According to DFT (r2SCAN), YZn3 in Pnma has a volume of 18 Å³ per atom. Experiment gives it a volume of 18.62 Å³/atom (diffraction).

According to DFT (r2SCAN), ZrNi2Al5 in I4/mmm has a volume of 14 Å³ per atom.

According to r2SCAN, for the best-conducting or the mean polarisation, Mg3In in I4/mmm has an energy of the lowest plasmon for the best-conducting or the mean polarisation of 11.45 eV.

According to Boltzmann equation in PBEsol, BiTaO4 in P-1 (temperature: 300) has a mean lattice thermal conductivity at 300 K by the Boltzmann equation in PBEsol of 2.20 W/(m K), a lattice thermal conductivity in its worst direction at 300 K by the Boltzmann equation in PBEsol of 1.81 W/(m K), a ratio of the best direction's lattice thermal conductivity to the worst's at 300 K by the Boltzmann equation in PBEsol of 1.45, a mean width of the phonons, as a share of their frequency, at 300 K by the Boltzmann equation in PBEsol of 4.2 % and a share of the lattice thermal conductivity that is tunnelling between modes at 300 K by the Boltzmann equation in PBEsol of 30 %.

At the linear response in PBEsol level, La2In2I in P63/mmc shows an electron-phonon coupling λ of 0.31.

At the DFT (r2SCAN) level, TbBiNb2O8 in C2 shows a density of 7.36 g/cm³ and an energy above competing phases of 13 meV/atom.

At the Boltzmann equation in PET-MAD, on a structure that the potential relaxed and DFT didn't level, ZnS in P42/mnm (temperature: 300) shows a share of the lattice thermal conductivity that is tunnelling between modes at 300 K by the Boltzmann equation in a learned potential of 1 %, a share of the heat-carrying phonons' scattering that is by four-phonon collisions at 300 K by the Boltzmann equation in a learned potential of 14 % and a free path beyond which half of the heat is carried at 300 K by the Boltzmann equation in a learned potential of 147.0 nm.

At the r2SCAN+rVV10 level, Zn2InN2F in I-4m2 shows a binding energy of the lowest exciton with the ions' screening of 0.0098 eV, a radius of the lowest exciton with the ions' screening of 57.9 Å, a share by which the ions weaken the lowest exciton's binding of 72 % and a phonon energy under which nine tenths of the ions' screening lies of 88 meV.

At the perturbation theory for the dielectric response (r2SCAN) level, defect chalcopyrite HgAl2Se4 in I-4 shows an electronic permittivity behind the polarons of 6.43.

According to r2SCAN+rVV10, RbCl5 in Cm has a volume of 30 Å³ per atom.

According to DFT (r2SCAN), Ac4Pd11Cu in I4/mmm has a net moment of 0.0 μB per atom.

According to DFT (r2SCAN), Al2BP3O12 in C2 has an energy of formation of -2.7 eV per atom.

At the r2SCAN+rVV10 level, CaIn2Te in I4/mmm shows a density of 5.38 g/cm³, an energy above competing phases of 262 meV/atom, a cohesive energy of 3.20 eV/atom and a states at Fermi level of 0.41 per eV per atom.

At the DFT-PBEsol level, triiron silicide (Fe3Si) in Pm-3m shows a phonon-limited resistivity at 300 K along the best direction of 43.90 μΩ cm, a mean spin polarisation of a current that phonons alone scatter of -19 %, a size of the mean spin polarisation of a current that phonons alone scatter of 19 % and a largest spin polarisation along any direction of a current that phonons alone scatter of 19 %.

At the DFT-PBEsol level, LiIrO3 in R3c shows a net moment of 0.0 μB per atom.

At the r2SCAN+rVV10 level, Cs3BAs2 in C2/c shows an energy of formation of -0.5 eV per atom.

According to DFT (r2SCAN), BaZnTiO4 in P1 has an energy of formation of -2.8 eV per atom.

According to DFT (r2SCAN), Ca2SBr2 in R-3m has an electronic permittivity by r2SCAN of 3.52.

According to HSE06+D3, cadmium indium selenide (CdIn2Se4) in R-3m has an energy of formation of -0.6 eV per atom.

At the phonons alone in PBEsol, with the spins held in order, at 300 K level, quaternary Heusler MnCoNiSn shows a phonon-limited resistivity at 300 K of 8.50 μΩ cm and a phonon-limited mean free path of electrons at 300 K of 15.1 nm.

According to DFT (r2SCAN), Sr3Al2N4 in Pnna has a volume of 16 Å³ per atom.

According to DFT (r2SCAN), layered perovskite KSr2Nb3O10 has a volume of 14 Å³ per atom.

According to r2SCAN+rVV10, Na3TaTe4 in I-43m has a volume of 32 Å³ per atom.

At the DFT (r2SCAN) level, hafnium molybdate (HfMo2O8) in P-3m1 shows an electronic permittivity of 3.53, a lowest optical vibration at Γ of 38 cm⁻¹ and a highest vibration at Γ, with the longitudinal shift of 1024 cm⁻¹.

According to r2SCAN with independent particles and r2SCAN's gap, where absorption reaches 1 per μm, BaGaGeH in P3m1 has a photon energy at which absorption reaches 1 per μm of 0.62 eV.

According to r2SCAN+rVV10, mercurous sulfate (Hg2SO4) in Cmme has a volume of 16 Å³ per atom. Experiment gives Hg2SO4 (P2/c) a volume of 16.61 Å³/atom (diffraction).

According to r2SCAN+rVV10, ordered Zr0.5Ti0.5S3 in P21/m has a calculated least direct gap of 0.85 eV.

According to rev-vdW-DF2, ordered In0.5Al0.5Te in I4/mcm has a volume of 30 Å³ per atom.

According to DFT (r2SCAN), orthorhombic tungsten phosphide (treated as non-magnetic) has a volume of 15 Å³ per atom. As measured, WP (Pnma) has a volume of 14.39 Å³/atom (diffraction).

At the r2SCAN+rVV10 level, Sc2RhO2 in I4/mmm shows an energy of formation of -2.4 eV per atom.

According to DFT (r2SCAN), RaZr4S8 in R3m has a spin polarisation of the current, negative for the minority spin of 0.0 %, a lowest plasma frequency of any direction of 0.28 eV, a highest plasma frequency of any direction of 3.24 eV, a resistivity times mean free path of 31.5 10⁻¹⁶ Ω m², a resistivity times mean free path, along the best axis of 21.1 10⁻¹⁶ Ω m² and a root-mean-square Fermi velocity of 4.33 10⁵ m/s.

According to isotropic Eliashberg theory in r2SCAN, NaPdH3 in Pm-3m has a superconducting temperature by isotropic Eliashberg theory of 0.2 K.